First-principles data

At the HSE06 level, SnSi5(11-20) surface in No. 156 (H-terminated 4.0 Å slab) shows an ionization energy of 5.5 eV.
At the PBEsol level, Sc2OSeTe(11-20) surface in No. 160 (slab thickness = 3.7 Å) shows a calculated band gap of 1.4 eV.
According to PBEsol, a (001)-oriented surface of bismuth antimonide (BiSb) in No. 10 (slab thickness = 19.2 Å) has a calculated band gap of 0.0 eV.
At the PBEsol level, CsKBr2 in No. 164 shows a volume of 40 Å³/atom.
At the PBEsol+D3 level, AlGaAs2 in No. 8 shows an energy of formation of -0.4 eV/atom.
In experiments on Ta (Im-3m), the volume is 18.01 Å³/atom (diffraction). According to PET-OMAD-S (machine-learned potential), Ta in Im-3m has a volume of 18 Å³/atom.
At the PBEsol level, Al substituting for Cd in CdZnTe2 in P3m1 (1 in 9) shows a calculated widest gap near the Fermi level of 0.808 eV and a calculated gap between filled and empty levels of 0.000 eV.
At the r2SCAN level, the (001) surface of KNaTe in Pnma (18.5 Å film) shows a calculated band gap of 2.4 eV.
In experiments on Ge3N4 (Fd-3m), the Vickers hardness is 25 GPa (load 5 N). At the PET-OMat-S+D3(BJ) (machine-learned potential) level, germanium nitride (Ge3N4) in No. 220 shows a Vickers hardness (empirical estimate) of 14.59 GPa, a longitudinal speed of sound in a polycrystal of 7.447 km/s, a transverse speed of sound in a polycrystal of 4.122 km/s and an elastic Debye temperature of 607.0 K.
At the PBE level, HfZrSn2Se8 in No. 12 shows a volume of 28 Å³/atom.
At the PBEsol level, trigonal yttrium oxysulphide(11-20) surface (slab thickness = 7.5 Å) shows a surface energy of 1.3 J/m2.
At the revTPSS level, CsSnICl2 in No. 123 (remark: doubtful: it includes the strain energy of another functional's geometry) shows an energy of formation of -1.3 eV/atom.